| compound | symmetry | system | method | remark | result | lab value |
|---|---|---|---|---|---|---|
| Ba3MnNbO7 | I4mm | - | r2SCAN+U | the magnetic order is undecided | largest atomic moment 3.51 μB; magnetisation 0.25 T; size of the spin polarisation at Fermi level 78 %; lead of parallel spins over the best other order 0.0 meV per magnetic atom | - |
| BaPbTeO6 | P312 | - | r2SCAN meta-GGA | - | density 6.29 g/cm³; energy above competing phases -27 meV/atom; cohesive energy 4.33 eV/atom | - |
| Rb2LiCrI6 | P-3m1 | - | r2SCAN+rVV10 | - | largest atomic moment 3.08 μB; magnetisation 0.00 T; lead of parallel spins over the best other order -5 meV per magnetic atom | - |
| Mn2Ni3Pt3 | R-3m | - | r2SCAN meta-GGA | - | density 13.58 g/cm³; energy above competing phases 47 meV/atom; cohesive energy 5.06 eV/atom; states at Fermi level 0.43 per eV per atom | - |
| Na4Fe2O5 | P-1 | - | r2SCAN meta-GGA | - | volume 14 Å³ per atom | Na4Fe2O5 (P21/c): volume = 13.62 Å³/atom (diffraction) |
| ScCoGa5 | P4/mmm | - | DFT (PBE) | - | volume 16 Å³ per atom | - |
| PbIn4Te3 | I4/mcm | - | DFT (PBE) | - | magnetic moment 0.0 μB per atom | - |
| Nb4N5 | I4/m | - | r2SCAN meta-GGA | - | formation energy -1.2 eV per atom | - |
| Th6Pb2C | I4/mmm | - | r2SCAN+rVV10 | the magnetic order is undecided | largest atomic moment 0.06 μB; magnetisation 0.06 T; size of the spin polarisation at Fermi level 19 %; lead of parallel spins over the best other order 2.7 meV per magnetic atom | - |
| RbFeF3 | C2/c | - | r2SCAN+U | - | density 3.93 g/cm³; energy above competing phases 95 meV/atom | - |
| SrLaFeGeO6 | Cm | - | r2SCAN+U | - | magnetic moment 0.0 μB per atom | - |
| LuSc2Pt4In | R-3m | - | r2SCAN meta-GGA | - | magnetic moment 0.0 μB per atom | - |
| orthorhombic NiGe | Pnma | no spin | r2SCAN meta-GGA | - | formation energy -0.3 eV per atom | - |
| ThCuPO | P4/nmm | pH: 7 | a Pourbaix diagram (r2SCAN, with tabulated energies of ions and oxides) | - | driving force to decompose in water at pH 7 and 1.23 V 3.43 eV per atom; share of its atoms other than O and H that dissolve or leave as gas at pH 7 and 1.23 V 33 %; volume of the solids with oxygen that it turns into at pH 7 and 1.23 V, over its own 1.0 | - |
| CaIr | Pm-3m | - | DFT (PBE) | - | volume 20 Å³ per atom | - |
| CoNi5Pt | Cm | - | r2SCAN meta-GGA | - | density 11.45 g/cm³; energy above competing phases 17 meV/atom; cohesive energy 4.85 eV/atom; states at Fermi level 1.01 per eV per atom | - |
| Ir2B3 | Cm | spin polarisation off | r2SCAN meta-GGA | - | calculated band gap 0.0 eV | - |
| TaWC | P4/mmm | - | DFT (PBE) | - | volume 13 Å³ per atom | - |
| ScB3C3 | Pm-3n | - | DFT (PBE) | - | density 3.57 g/cm³; cohesive energy 6.57 eV/atom; states at Fermi level 0.29 per eV per atom | - |
| Rb2LiGdCl6 | Fm-3m | - | r2SCAN+rVV10 | - | calculated band gap 4.3 eV | - |
| Sc2Ga2Te5 | P3m1 | - | r2SCAN+D4 | - | density 5.28 g/cm³; energy above competing phases 34 meV/atom | - |
| Ba3Ca3InBi2 | P-62m | element: F | r2SCAN+rVV10 | - | mean binding energy of F in the voids 6.15 eV per atom; swelling on filling with F 1.2 %; F atoms taken up per formula unit 1; energy above rivals once filled with F 7 meV per atom; mean binding energy of the F that fills it 6.15 eV | - |
| YBiF6 | P-6 | - | DD-r2SCANH with spin-orbit coupling | - | calculated band gap 7.6 eV | - |
| P4O10 (phosphorus(V) oxide) | I-43m | - | r2SCAN+D4 | - | magnetic moment 0.0 μB per atom | - |